formula & space group & lab value & method & result \\
\hline
MgCoNiAl & F-43m & - & DFT-r2SCAN & abs. cross section per particle volume (small sphere in water, 400–700 nm) 21 μm²/μm³; abs. cross section per particle volume (small sphere in water, 700–1350 nm) 5.1 μm²/μm³ \\
ZrPtGa & P-62c & - & DFT-r2SCAN & colour parameter L* 80; a* coordinate in CIELAB color space -5; CIE 1976 b* coordinate 6; C* (CIELAB color) 7 \\
KAm$_{2}$Br$_{6}$ & P-31m & - & r2SCAN+rVV10 & magnetic moment on the americium atom 6.24 μB \\
Y$_{2}$PdTe & R-3m & - & r2SCAN+rVV10 & NN Y–Pd separation 2.85 Å; NN Y–Te separation 3.15 Å \\
Rb$_{3}$La$_{2}$PuTe$_{6}$ & C2/m & - & r2SCAN+rVV10 & saturation magnetisation μ_0M_s 0.12 T \\
VCoB & Cmcm & - & DFT-r2SCAN & mean V Bader volume 8.6 Å^3; mean Co Bader volume 12.2 Å^3; mean B Bader volume 8.2 Å^3 \\
Hf$_{5}$CuSb$_{3}$ & P6$_{3}$/mcm & - & DFT-r2SCAN & unscreened Drude plasma energy 3.11 eV; smallest principal Drude plasma energy ħω_p 2.44 eV; lowest bulk plasmon energy 18.49 eV; total solar absorptance of an opaque surface 45 %; visible light transmission (VLT) through a 10 nm film 22 %; width of the hyperbolic frequency range 0.00 eV \\
Rb$_{3}$CoRh$_{2}$S$_{6}$ & C2/m & - & DFT-r2SCAN & m$_{h}$* (∥ b) 1.2 mₑ; hole effective mass along a 1.3 mₑ; hole effective mass perpendicular to the ab plane 2.5 mₑ \\
KCuHF$_{6}$ & P1 & - & r2SCAN shifted to the HSE06 gap & long-wavelength refractive index 1.73; ion-clamped dielectric constant 2.99; refractive index at a wavelength of 589 nm 1.84; long-wavelength birefringence 0.179; birefringence at 589 nm 0.204; Abbe number 7.0 \\
LiYbAs & Pnma & - & DFT-HSE06 & calculated E$_{gap}$ 1.1 eV \\
LiSr$_{2}$ReN$_{4}$ & P2$_{1}$/m & - & DFT-r2SCAN & elastic constant C$_{44}$ 46.5 GPa; elastic constant C$_{55}$ 44.6 GPa; elastic constant C$_{66}$ 28.8 GPa; elastic constant C$_{15}$ 6.1 GPa; elastic constant C$_{25}$ 2.2 GPa; elastic constant C$_{35}$ -1.6 GPa \\
PuHSe & P-6m2 & - & DFT-r2SCAN & interband part of Im ε(ω) at a photon energy of 3 eV 3.4; interband part of Im ε(ω) at a photon energy of 5 eV 12 \\
Ca5Ag2Al & I4/mcm & - & DFT-r2SCAN & Ag 4d orbital occupancy per atom 9.9; occupied Ag 4d band centre relative to E$_{F}$ -5.18 eV; Al 3p orbital occupancy per atom 3.6; occupied Al 3p band centre relative to E$_{F}$ -1.14 eV \\
SrP3 & C2/m & - & DFT-r2SCAN & P 3p orbital occupancy per atom 3.8; barycentre of the filled part of the P 3p band referenced to the valence band edge E$_{v}$ -3.75 eV \\
CsSrPuCl$_{6}$ & P-31c & - & r2SCAN+U & mean Cs Bader volume 40.6 Å^3; mean Sr Bader volume 19.2 Å^3; mean Pu Bader volume 20.7 Å^3; mean Cl Bader volume 37.4 Å^3 \\
NaInSiF$_{6}$ & P312 & - & r2SCAN + spin-orbit coupling & VB spin splitting 2 meV; conduction band spin-splitting energy 0.00 meV \\
MnFeRh$_{4}$Ga$_{2}$ & P4/mmm & - & DFT-r2SCAN & interband part of Im ε(ω) at a photon energy of 3 eV 18; interband part of Im ε(ω) at a photon energy of 5 eV 6.8 \\
Ti5Sn3S & P63/mcm & - & DFT-r2SCAN & abs. cross section per particle volume (small sphere in water, 400–700 nm) 14 μm²/μm³; abs. cross section per particle volume (small sphere in water, 700–1350 nm) 5.5 μm²/μm³ \\
Pt$_{6}$AuB$_{3}$ & P1 & - & DFT-r2SCAN & plasma frequency ω$_{p}$ 3.54 eV; rms Fermi velocity ⟨v_F²⟩^(1/2) 4.42 ×10⁵ m/s; resistivity–mean free path product (ρλ) 18.8 ×10⁻¹⁶ Ω m²; lowest free-carrier plasma energy 3.42 eV; largest principal value of ω$_{p}$ 3.75 eV; electrical resistivity times electron mean free path (ρ·λ) for transport along the best axis 16.9 ×10⁻¹⁶ Ω m² \\
MoRuRhIr & Pmmm & - & DFT-r2SCAN & ΔE$_{f}$ -0.2 eV atom⁻¹ \\
RbInSe$_{2}$ & C2/c & volume = 32.77 Å³/atom (diffraction) & r2SCAN+rVV10 & volume 33 Å^3/atom \\
Sr$_{2}$Pt$_{4}$Zn$_{3}$Sb & P-4m2 & - & DFT-r2SCAN & unscreened Drude plasma energy 4.15 eV; smallest principal Drude plasma energy ħω_p 2.80 eV; lowest bulk plasmon energy 11.89 eV; −Re(ε)/Im(ε) at a wavelength of 633 nm 0.46; total solar absorptance of an opaque surface 37 %; visible light transmission (VLT) through a 10 nm film 30 % \\
Ba3Ta2VO9 & P-3m1 & - & DFT-HSE06 & largest absolute integrated magnetization in any V atomic sphere 2.13 μB \\
TiRh$_{2}$Zn & P4/mmm & - & DFT-r2SCAN & NN Ti–Rh separation 2.62 Å; NN Rh–Zn separation 2.63 Å \\